DFT results

Compound & Space group & Case & Method & Result & experimental value \\
\hline
beta-NiMn(110) & - & 4.1 Å thick film & DFT-PBEsol & magnetization M 2.2 μ_B/atom & - \\
orthorhombic MgGaAlO4 & Imma & neutral Ga vacancy defect (Vac_Ga), simulation box of 28 atoms & DFT-PBE & total spin moment per cell 3 Bohr magnetons; largest local magnetic moment (spin contribution) 0.366 Bohr magnetons & - \\
orthorhombic germanium(II) selenide & - & 2D sheet, 1-layer-thick film & DFT (LDA) & computed energy band gap 1.1 eV & GeSe (Pnma): band gap 1.26 eV (nanostructure, 4 layers, diffuse reflectance) \\
Al2GaAs3 & I-4m2 & (100) surface, 8.0 Å film & DFT-PBE & ionization potential 5.2 eV & - \\